Computed values

ordered Hf0.5Zr0.5N (I4_1/amd, No. 141)
functional: DFT-PBEsol
formation enthalpy: -1.91 eV per atom

BeCd4SSe4 (R3m, No. 160)
functional: DFT-HSE06
compression modulus: 55 GPa

Pb3SeTe3Zn (Pm, No. 6)
functional: MACE-MPA-0 (machine-learned potential)
cell volume per atom: 36.1 Å^3/atom

Mg2Zn4S3Se3 (P2/m)
functional: DFT-r2SCAN
remark: doubtful: the gap is so narrow that the bands may be inverted
conduction-band effective mass: 0.24 m0

As2B5PSb2 (Imm2, No. 44)
functional: PET-OMat-S (machine-learned potential)
formation enthalpy: 0.13 eV per atom

Co6MoTi (P4/mmm, No. 123)
functional: DFT-r2SCAN
mean density of states in a window of roughly ±0.2 eV centred on E_F: 0.682 states/eV per atom

BCu2GaSe4 (I-4, No. 82)
functional: DFT-PBEsol
remark: doubtful
average electronic part of the relative permittivity: 10.69
mean long-wavelength refractive index: 3.269

CdI2-type S2Si (P-3m1, No. 164), +3% biaxial strain in the (0001) plane, other dimensions held
functional: DFT (LDA)
remark: without LO-TO splitting
highest Γ-point phonon frequency: 540 cm⁻¹
lab value: unstrained S2Si (bulk chain structure of edge-sharing tetrahedra, Ibam): highest zone-centre phonon 630 cm⁻¹ (Raman)

tetragonal AgGaS2, +1.2% uniaxial strain along [110]
functional: DD-r2SCANH
theoretical min. direct gap: 2.615 eV
lab value: unstrained AgGaS2 (I-42d): band gap 2.7 eV (300 K, thermal gap)

ferroelectric orthorhombic HfO2, +1% biaxial strain in the (100) plane
functional: DFT-PBEsol
lowest zone-center optical phonon frequency (negative if imaginary): 115.5 cm⁻¹
average lattice thermal conductivity at 300 K: 10.30 W/(m·K)
average lattice thermal conductivity of the isotopically pure crystal at 300 K: 10.33 W/(m·K)
lab value: unstrained HfO2 (phase not stated): thermal conductivity 1.67 W/(m K) (311 K)

Fe5Ni (P4/mmm, No. 123)
functional: DFT (LDA)
remark: not the ground state; doubtful: it includes the strain energy of another functional's geometry
formation enthalpy: 0.16 eV per atom

O3Y2 (P6_3/mmc, No. 194)
functional: DFT (LDA)
formation enthalpy: -3.81 eV per atom
lab value: O3Y2 (Ia-3): formation enthalpy -1905.3 kJ/mol (298 K)

WO3 (P21/c)
functional: DFT (LDA)
remark: doubtful: it includes the strain energy of another functional's geometry
formation enthalpy: -2.53 eV per atom
lab value: WO3 (monoclinic, P21/c): formation enthalpy -842.7 kJ/mol (298 K)

AlRu3Ti4 (Pmmm, No. 47)
functional: DFT-PBEsol
formation enthalpy: -0.63 eV per atom

ordered Hf0.5Zr0.5Mo (Fm-3m, No. 225)
functional: DFT-r2SCAN
remark: doubtful: the average over energy may be far from the value at the Fermi level itself, and can even change the other way
mean density of states in a window of roughly ±0.2 eV centred on E_F: 1.664 states/eV per atom

GeSi3WZr3 (Pm, No. 6), on the lattice of WTi3Si3Ge
functional: DFT (LDA)
mean density of states in a window of roughly ±0.2 eV centred on E_F: 0.540 states/eV per atom